Simulation summary

PBEsol run on MgSc2Al, (110) film, about 7 Å thick, with Cd for the outermost Mg finished: density of states within about 0.2 eV of the Fermi energy = 1.026 states/eV per atom
HSE06@PBE run on NaLiY2Se4 (C2/m), (010) surface, 6.1 Å film finished: ionisation energy = 4.96 eV
AM05 run on CsBe2BO3F2 (R32), neutral Cs interstitial, 36-atom cell, from the pure elements (remark: doubtful: it includes the strain energy of another functional's geometry) finished: E_f = 3.11 eV
HSE06@PBE run on Zn3WN4 (Pmn21) finished: calculated VBM–CBM gap = 3.93 eV; vs measured: band gap 4.0 eV (powder, diffuse reflectance)